When ordered Zr₀.₈Hf₀.₂O₂ [R3̄m] (at a pressure of 8 GPa) is calculated with SevenNet-l3i5 (machine-learned potential), the volume is 10.9 Å³ per atom.
When FeV2P2O10 [P21/c] is calculated with r²SCAN, the largest spin moment on one atom is 3.640 μB.
We ran GGA-PBE on ordered Zr₀.₅Ti₀.₅Si₂ [Amm2] (at a pressure of 4 GPa) and found that its density of states within about 0.2 eV of the Fermi level is 0.222 states/eV per atom.
We ran PET-MAD-S 1.6+D3(BJ) (machine-learned potential) on ordered P₂Se₀.₅S₂.₅ [Cm] (at a pressure of 0.5 GPa) and found that its volume is 20.1 Å³ per atom.
We ran r²SCAN0 on ZnIn2Se4 [Ama2] and found that its calculated band gap is 2.67 eV. Measurements on ZnIn2Se4 (phase not stated) find a band gap of 1.82 eV (one of three discrepant reported values).
We ran r²SCAN on Ag₃Cu₃Sn₂ [Pm] (biaxially strained by +1.6% in the (001) plane) and found that its volume is 16.7 Å³ per atom.
We ran DFT-LDA on Cs2Pb2Cl3Br3 [Cm] and found that its shortest distance from Cl to its first shell of neighbours is 2.762 Å and its longest distance from Cl to its first shell of neighbours is 2.842 Å.
When ordered Mg₀.₂₅Zn₀.₇₅O [Cm] is calculated with SevenNet-0 (machine-learned potential), the volume is 12.4 Å³ per atom.
We ran rev-vdW-DF2 on PbCdO2 [P4/nmm] and found that its calculated smallest direct gap is 1.673 eV.
We ran DFT-LDA on ordered MoS₁.₅Se₀.₅ [P3m1] ([112̄0], [0001] shear strain component = +2.4%) and found that its calculated band gap is 0.64 eV. Experiment gives MoS1.5Se0.5 (alloy, P63/mmc) an optical gap of 1.79 eV (1 layer, photoluminescence).
We ran DFT-LDA on ordered Cd₀.₅Hg₀.₅S₀.₇₅Se₀.₂₅ [P3m1] (biaxially strained by -1% in the (101̄0) plane) and found that its energy relative to the unstrained cell is 1.091 meV/atom and its mean in-plane stress, positive in tension is -0.698 GPa.
We ran SevenNet-0+D3(BJ) (machine-learned potential) on MoSSe [P6̄m2] (biaxially strained by +0.75% in the (0001) plane) and found that its volume is 18.8 Å³ per atom.
We ran GGA-PBE on Cs₂TlPb₃I₉ [P3̄m1] and found that its electron effective mass is 0.19 electron masses.
When InGa₂As₃ [Imm2] (biaxially strained by +1% in the (010) plane) is calculated with GGA-PBEsol (remark: without LO-TO splitting), the highest zone-center phonon is 253 cm⁻¹.
We ran GLLB-SC on SrZrO₃ [Cm] (same cell size and shape as CaZrO₃) and found that its electron effective mass is 1.46 electron masses.
When TaRu₂Ag [Fm3̄m] is calculated with SCAN, the density of states within about 0.2 eV of the Fermi level is 1.340 states/eV per atom and the mean Fermi velocity is 2.810 10⁵ m/s.